Computed values

BaGd2Se3 (C2/m), -0.8% biaxial strain in the (100) plane by PBEsol → lattice constant a 7.322 Å, lattice constant b 4.151 Å, lattice constant c 10.52 Å, density 7.157 g/cm³, mean distance to the nearest neighbour 2.942 Å, shortest distance from Ba to its first shell of neighbours 3.176 Å
Mo$_7$Co (Im-3m, No. 229) by PBEsol → magnetic moment 0.22 μB/atom
MgZn$_3$Hg$_2$Te$_6$ (C2, No. 5), under biaxial strain of +0.8% in the (001) plane by r2SCAN → volume 31.8 Å³/atom
NbCuAl (Imma, No. 74), same cell size and shape as ZrCuAl by v2-sregTM → density of states within about 0.2 eV of the Fermi level 0.600 states/eV per atom
Pb4Sn3Se2Te5 (R3m), -2.25% biaxial strain in the (0001) plane by LDA → calculated band gap 0.16 eV
HfTi$_2$PdNi$_3$Sb$_4$ (Pm, No. 6) by rev-vdW-DF2 → density of states within about 0.4 eV of the Fermi level 0.486 states/eV per atom
InAuSb (F-43m, No. 216), same cell size and shape as InNiSb by SevenNet-0 (machine-learned potential) → elastic constant C11 182.5 GPa, elastic constant C12 164.6 GPa, elastic constant C44 -7.68 GPa
LiBrF6 (R-3m) by HSE06 → calculated smallest direct gap 4.947 eV
Ga$_7$AlN$_2$Sb$_6$ (R3m, No. 160) by PBEsol → formation energy 0.08 eV/atom
NaAlSe$_2$ (P-3m1, No. 164) by r2SCAN → volume 21.0 Å³/atom [lab value: NaAlSe2 (C2/c): volume 24.88 Å³/atom (diffraction)]
RuCuCo (P3m1) by PBEsol → density 10.32 g/cm³, mean distance to the nearest neighbour 2.515 Å, lattice constant a 2.597 Å, lattice constant c 12.32 Å, mean distance from the Cu site to its 12 nearest neighbours 2.570 Å
Ti$_5$W$_3$CN$_3$ (Imm2, No. 44), at 8 GPa by PBEsol → density of states within about 0.4 eV of the Fermi level 0.587 states/eV per atom
YCoGe (P63/mmc) by PBEsol (remark: without LO-TO splitting) → highest zone-center phonon 251 cm-1
Mg$_3$N$_2$ (P-3m1, No. 164), under biaxial strain of -1.5% in the (11-20) plane by HSE06 → electron effective mass 0.21 m_e
double perovskite La$_2$FeCoO$_6$ (R-3, No. 148) by HSE06 → calculated band gap 2.96 eV
MgHg$_5$SeTe$_5$ (P3m1, No. 156) by PET-OMat-S (machine-learned potential) → bulk modulus 33 GPa